1. ZnTe: MACE-MPA-0 (machine-learned potential) cell volume per atom 29.9 Å^3/atom [experiment: volume = 28.22 Å³/atom (diffraction)]
2. cubic PbHfO3 in Pm-3m, #221, relaxed from Pmmm: DFT-PBEsol cell volume per atom 14.0 Å^3/atom [experiment: PbHfO3 (Pbam): volume = 14.12 Å³/atom (diffraction)]
3. rock-salt CdS: optB88-vdW cell volume per atom 20.7 Å^3/atom [experiment: CdS (F-43m): volume = 24.81 Å³/atom (diffraction)]
4. Pd: DFT (r2SCAN) cell volume per atom 15.0 Å^3/atom [experiment: volume = 14.75 Å³/atom (diffraction)]